| Crystal | Space group | Case | Functional | Remark | Result | experiment |
|---|---|---|---|---|---|---|
| monoclinic SeOF2 | P21/m | - | r²SCAN+D3(BJ) | - | cell parameter along the c axis 4.529 Å; density 3.510 g/cm^3; average nearest-neighbour interatomic distance 1.676 Å; cell angle beta (conventional cell) 109.5 ° | - |
| BiGaO3 | Cm | at 12 GPa | r2SCAN | - | cell parameter along the c axis 4.428 Å; density 9.296 g/cm^3; minimum first-shell distance around O 1.805 Å; change in cell volume -10.41 % | - |
| rhombohedral K2PbSe2O8 | R-3m | (11-20) biaxial strain, ε = -2.4% | r2SCAN | - | cell parameter along the c axis 20.64 Å; density 4.913 g/cm^3; average nearest-neighbour interatomic distance 1.860 Å; minimum first-shell distance around O 1.635 Å; longest O bond length in the first coordination shell 1.652 Å; εzz (z normal to the (11-20) plane) 2.222 % | unstrained K2PbSe2O8 (R-3m): a = 5.706, c = 21.134 Å (298 K, powder X-ray diffraction) |
| orthorhombic CuSnO3 | Pmma | - | r²SCAN+D3(BJ) | doubtful: two programs disagree under rVV10 | cell parameter along the c axis 4.961 Å | - |
| monoclinic CsAgAsCl6 | C2 | - | r2SCAN | doubtful: two programs disagree under PBEsol | cell parameter along the c axis 7.535 Å | - |
| tetragonal LiAgGa2Te4 | I-4 | uniaxial strain ∥ [110]: +1.2% | HSE06 | - | cell parameter along the c axis 11.91 Å; density 5.199 g/cm^3; average nearest-neighbour interatomic distance 2.672 Å; minimum first-shell distance around Li 2.756 Å; longest Li bond length in the first coordination shell 2.766 Å; strain averaged over the two transverse directions -0.360 % | - |
| triclinic KB3S5 | P1 | uniaxial strain ∥ [010]: +2.4% | HSE06 | doubtful: two programs disagree under PBEsol | cell parameter along the c axis 6.333 Å | - |
| In2Al2PAs3 | P3m1 | -1.2% biaxial strain in the (10-10) plane | HSE06 | - | cell parameter along the c axis 13.39 Å; density 4.564 g/cm^3; average nearest-neighbour interatomic distance 2.457 Å; minimum first-shell distance around Al 2.356 Å; longest Al bond length in the first coordination shell 2.500 Å; εzz (z normal to the (10-10) plane) 0.836 % | - |
| rhombohedral In2CoNiSb2 | R3m | (10-10) biaxial strain, ε = +0.5% | r2SCAN | - | cell parameter along the c axis 21.53 Å; density 8.286 g/cm^3; average nearest-neighbour interatomic distance 2.661 Å; minimum first-shell distance around Co 2.655 Å; longest Co bond length in the first coordination shell 2.672 Å; εzz (z normal to the (10-10) plane) -0.458 % | - |
| AgInTe2O8 | C2/m | +3% biaxial strain in the (001) plane | HSE06 | doubtful: two programs disagree under PBEsol | cell parameter along the c axis 7.697 Å | - |
| 3R-InSe | - | uniaxial strain ∥ [1-100]: -3% | HSE06+D3 | - | cell parameter along the c axis 25.90 Å; density 5.424 g/cm^3; average nearest-neighbour interatomic distance 2.620 Å; minimum first-shell distance around Se 2.620 Å; longest Se bond length in the first coordination shell 2.635 Å; strain averaged over the two transverse directions 0.735 % | unstrained InSe (rhombohedral, R3m): density = 5.59 g/cm³; unstrained InSe (γ, R3m): a = 4.002, c = 24.961 Å (single crystal) |
| rhombohedral MgZn2In2O6 | R3m | (11-20) biaxial strain, ε = +1% | r2SCAN | - | cell parameter along the c axis 41.96 Å; density 5.649 g/cm^3; average nearest-neighbour interatomic distance 2.005 Å; minimum first-shell distance around O 1.940 Å; longest O bond length in the first coordination shell 2.239 Å; εzz (z normal to the (11-20) plane) -1.013 % | - |
| Mo3Se2Te4 | P3m1 | - | r²SCAN+rVV10 | doubtful: two programs disagree under rVV10 | cell parameter along the c axis 21.42 Å | - |
| tetragonal CsBe4P3 | P4/mmm | uniaxial strain ∥ [100]: +2% | r2SCAN | - | cell parameter along the c axis 10.06 Å; density 3.133 g/cm^3; average nearest-neighbour interatomic distance 2.368 Å; minimum first-shell distance around Be 2.159 Å; longest Be bond length in the first coordination shell 2.802 Å; strain averaged over the two transverse directions -0.264 % | - |
| rhombohedral ScTl2InCl6 | R3 | - | PBEsol | doubtful | cell parameter along the c axis 18.51 Å | - |
| 4H-SiC | - | (10-10) biaxial strain, ε = +3% | r2SCAN | - | cell parameter along the c axis 10.38 Å; density 3.064 g/cm^3; average nearest-neighbour interatomic distance 1.893 Å; minimum first-shell distance around Si 1.893 Å; longest Si bond length in the first coordination shell 1.946 Å; εzz (z normal to the (10-10) plane) -0.812 % | unstrained SiC (4H, P63mc): a = 3.081, c = 10.085 Å, density = 3.2 g/cm³ |
| rhombohedral Mg2Hg2ZnS5 | R3m | (11-20) biaxial strain, ε = -1.5% | HSE06 | - | cell parameter along the c axis 48.84 Å; density 4.864 g/cm^3; average nearest-neighbour interatomic distance 2.437 Å; minimum first-shell distance around Mg 2.429 Å; longest Mg bond length in the first coordination shell 2.451 Å; εzz (z normal to the (11-20) plane) 1.475 % | - |
| Sc4Co | I4/m | +0.5% biaxial strain in the (100) plane | r2SCAN | - | cell parameter along the c axis 3.239 Å; density 3.784 g/cm^3; average nearest-neighbour interatomic distance 2.694 Å; minimum first-shell distance around Co 2.684 Å; longest Co bond length in the first coordination shell 2.709 Å; εzz (z normal to the (100) plane) -0.726 % | - |
| stannite Cu2HgSiTe4 | - | uniaxial strain ∥ [100]: +0.8% | r2SCAN | - | cell parameter along the c axis 11.80 Å; density 6.405 g/cm^3; average nearest-neighbour interatomic distance 2.598 Å; minimum first-shell distance around Cu 2.573 Å; longest Cu bond length in the first coordination shell 2.575 Å; strain averaged over the two transverse directions -0.285 % | unstrained Cu2HgSiTe4 (stannite, I-42m): a = 6.092, c = 11.831 Å (300 K); unstrained Cu2HgSiTe4 (tetragonal, I-42m): density = 6.5416 g/cm³ (calculated from X-ray cell) |
| rhombohedral Y2CrN | R-3m | (0001) biaxial strain, ε = +3% | r2SCAN | doubtful | cell parameter along the c axis 23.45 Å; minimum first-shell distance around Cr 3.284 Å; εzz (z normal to the (0001) plane) -1.532 % | - |
| RbNa5P2 | P3m1 | - | r2SCAN | doubtful: two programs disagree under PBEsol | cell parameter along the c axis 10.15 Å | - |
| trigonal TiMoGeC3 | P3m1 | - | r2SCAN | doubtful: two programs disagree under PBEsol | cell parameter along the c axis 15.66 Å | - |
| tetragonal Ba2MgS2Br2 | I4/mmm | (100) biaxial strain, ε = -2% | r2SCAN | - | cell parameter along the c axis 16.37 Å; density 4.332 g/cm^3; average nearest-neighbour interatomic distance 2.789 Å; minimum first-shell distance around Mg 2.434 Å; longest Mg bond length in the first coordination shell 2.515 Å; εzz (z normal to the (100) plane) 1.278 % | - |
| rhombohedral SnPbO3 | R3 | - | PBEsol | doubtful | cell parameter along the c axis 19.95 Å | - |
| stannite Cu2ZnGeTe4 | - | uniaxial strain ∥ [100]: +0.75% | r2SCAN | - | cell parameter along the c axis 11.95 Å; density 5.905 g/cm^3; average nearest-neighbour interatomic distance 2.582 Å; minimum first-shell distance around Cu 2.556 Å; longest Cu bond length in the first coordination shell 2.556 Å; strain averaged over the two transverse directions -0.266 % | unstrained Cu2ZnGeTe4 (stannite, I-42m): density = 6.067 g/cm³ (300 K, X-ray); unstrained Cu2ZnGeTe4 (I-42m): a = 5.999, c = 11.918 Å (powder X-ray diffraction) |
| tetragonal Cu3AsTe4 | I-42m | uniaxial strain ∥ [100]: -1% | r2SCAN | - | cell parameter along the c axis 11.89 Å; density 6.092 g/cm^3; average nearest-neighbour interatomic distance 2.559 Å; minimum first-shell distance around Cu 2.536 Å; longest Cu bond length in the first coordination shell 2.559 Å; strain averaged over the two transverse directions 0.381 % | - |
| tetragonal Zr2Al | I4/mcm | uniaxial strain ∥ [100]: +3% | r2SCAN | - | cell parameter along the c axis 5.380 Å; density 5.460 g/cm^3; average nearest-neighbour interatomic distance 2.853 Å; minimum first-shell distance around Al 2.690 Å; longest Al bond length in the first coordination shell 2.948 Å; strain averaged over the two transverse directions -0.992 % | unstrained Zr2Al (I4/mcm): a = 6.854, c = 5.501 Å (powder, X-ray diffraction); unstrained Zr2Al (phase not stated): density = 5.654 g/cm³ (X-ray density) |
| CsLiTa2O6 | Pmm2 | - | PBEsol | doubtful | cell parameter along the c axis 4.139 Å | - |
| GaAlN2 | P4/mmm | -3% uniaxial strain along [100] | r2SCAN | - | cell parameter along the c axis 4.203 Å; density 5.960 g/cm^3; average nearest-neighbour interatomic distance 2.034 Å; minimum first-shell distance around Ga 2.034 Å; longest Ga bond length in the first coordination shell 2.101 Å; strain averaged over the two transverse directions 0.611 % | - |
| tetragonal BaAgSeF | P4/nmm | uniaxial strain ∥ [100]: +2% | HSE06 | - | cell parameter along the c axis 9.403 Å; density 6.245 g/cm^3; average nearest-neighbour interatomic distance 2.705 Å; minimum first-shell distance around Ba 2.643 Å; longest Ba bond length in the first coordination shell 2.673 Å; strain averaged over the two transverse directions -0.615 % | - |
| rhombohedral Na2LiAu3C6 | R32 | - | r2SCAN | doubtful: two programs disagree under PBEsol | cell parameter along the c axis 15.54 Å; average distance from Au to its 2 nearest neighbors 1.978 Å | - |
| tetragonal VSbO5 | P4/nmm | - | HSE06+D3 | doubtful: two programs disagree under rVV10 | cell parameter along the c axis 4.263 Å | - |